DFT results

[r2SCAN+rVV10] rocksalt lanthanum monosulfide [Fm-3m, no. 225]: bulk modulus B0 = 88 GPa [expt.: bulk modulus = 89 GPa (powder, synchrotron X-ray diffraction in a diamond anvil cell)]
[r2SCAN+rVV10] NH4LuCl4 [C2/c, no. 15]: magnitude of e²qQ/h at the Lu site = 739 MHz, highest Lu NQR frequency = 151 MHz